Calculated properties

formula; space group; system; experimental value; functional; computed Eg [eV]
GaYN2; P-3m1; -; -; SCAN+rVV10; 1.48
Fr₂Sb₃; Fmmm, no. 69; -; -; GGA-PBEsol; 0.21
InB₄PSb₄; I4̄, no. 82; -; -; GW (G0W0@HSE06); 1.32
1T-NbS₂; -; +2.4% uniaxial strain along [1-100]; unstrained NbS2 (P63/mmc): band gap 0 eV (a metal, no gap); HSE06+D3(BJ); 0.00
GeSc₄Se₇; P3̄m1, no. 164; -; -; HSE; 1.63
SnO; Cmce, no. 64; at 6 GPa; SnO (P4/nmm) at ambient pressure: band gap 0.7 eV; PBEsol+D3(BJ); 0.75
AgPd₂Sn₄; R3̄m, no. 166; -; -; HSE; 0.00
ZnIn₃AsTe₄; P1, no. 1; P1 order with 44% unlike pairs; -; evGW0@r2SCAN; 1.43